Task: estimate the PBEsol result for Au₂Na₄SbAs [Amm2, no. 38] ((100) plane strained biaxially by +0.75%).
Answer: calculated Eg^dir 0.316 eV

Task: estimate the PBE0@PBE result for AuNa₅O₂S [P4/mmm, no. 123].
Answer: calculated Eg^dir 4.248 eV

Task: estimate the PBE result for ZnCd₄Se₂Te₃ [Imm2, no. 44].
Answer: calculated Eg^dir 0.588 eV

Task: estimate the HSE06 result for ZnPbSeTe [P3m1, no. 156].
Answer: calculated Eg^dir 2.138 eV

Q: What does GW (G0W0@PBE) give for CuLiS [P6₃/mmc, no. 194] ((0001) plane strained biaxially by +3%)?
A: The calculated Eg^dir is 1.045 eV.

Task: estimate the LDA result for a freestanding sheet of GeSe (remark: doubtful: the k-points may have missed a band edge, or a crossing of bands).
Answer: calculated Eg^dir 0.987 eV

Q: What does GW (G0W0@LDA) give for Ni2In-type Rb₂S [P6₃/mmc, no. 194]?
A: The calculated Eg^dir is 3.718 eV.

Task: estimate the HSEsol result for cubic TiBaO₃ [Pm3̄m, no. 221].
Answer: calculated Eg^dir 3.208 eV
When it is measured, the band gap is 3.41 eV (thermal gap from high-temperature equilibrium conductivity (above 600 C), conductivity minimum vs PO2).

Task: estimate the PBE0@PBE result for 10H-SiC [P3m1].
Answer: calculated Eg^dir 4.811 eV
As measured, SiC (3C, F-43m) has a smallest direct gap of 6.0 eV (298 K).

Task: estimate the PBE result for InZnAlO₄ [R3m, no. 160].
Answer: calculated Eg^dir 1.843 eV

Task: estimate the LDA result for GeSi₇ [Amm2, no. 38] ((100) plane strained biaxially by -1%).
Answer: calculated Eg^dir 0.406 eV

Task: estimate the GW (G0W0@PBEsol) result for rutile (TiO₂) ((001) plane strained biaxially by +0.5%).
Answer: calculated Eg^dir 3.359 eV
Measurements on unstrained TiO2 (rutile, P42/mnm) find a smallest direct gap of 3.2 eV.

Q: What does HSE06@PBE give for BiSrO₂I [Cmcm, no. 63] (uniaxial strain ∥ [100]: -0.5%)?
A: The calculated Eg^dir is 4.256 eV.

Task: estimate the GW (G0W0@PBE) result for Zn₂SrN₂ [P3̄m1, no. 164].
Answer: calculated Eg^dir 0.730 eV
In the lab, it shows a band gap of 1.6 eV (powder).

Task: estimate the HSE06 result for Al₂GaScN₄ [Pm, no. 6] ((010) plane strained biaxially by +4.5%).
Answer: calculated Eg^dir 3.922 eV

Task: estimate the r2SCAN+D3(BJ) result for Ga₅PAs₄ [R3m, no. 160].
Answer: calculated Eg^dir 1.150 eV
When GaP0.2As0.8 (alloy, F-43m) is measured, the band gap is 1.67 eV (polycrystal, 1e+17 carriers per cm³, 300 K, direct, electroreflectance).

Q: What does PBE+D3(BJ) give for CdSnO2 [I4mm]?
A: The calculated Eg^dir is 0.959 eV.

Q: What does PBEsol give for zircon-type ScPO4 [I41/amd] (-1% biaxial strain in the (001) plane)?
A: The calculated Eg^dir is 5.045 eV.

Task: estimate the LDA result for Ag₂IBr [P4/mmm, no. 123].
Answer: calculated Eg^dir 2.126 eV

Task: estimate the GW (G0W0@PBE) result for Ge₂N₂O [Cmc2₁, no. 36].
Answer: calculated Eg^dir 4.782 eV

Q: What does HSE06@PBE give for AlBa₃As₃ [Cmce, no. 64] ([010]–[001] shear strain: +1.5%)?
A: The calculated Eg^dir is 1.301 eV.

Q: What does LDA give for AlSc₄YN₆ [Pm, no. 6] ([001]–[010] shear strain: +1.2%) (remark: doubtful: the gap is so narrow that the bands may be crossed or inverted)?
A: The calculated Eg^dir is 0.072 eV.

Q: What does HSEsol give for TiSnPb₂O₆ [P4mm, no. 99] ((001) plane strained biaxially by -1%)?
A: The calculated Eg^dir is 3.393 eV.

Task: estimate the HSE06@PBE result for Ta₂LuYO₈ [P2, no. 3].
Answer: calculated Eg^dir 6.404 eV